Benchmark for CsUP3O11 (P21/c)

Volume
- calculated, r²SCAN: 15.72 Å³/atom
- experiment: 15.26 Å³/atom (diffraction)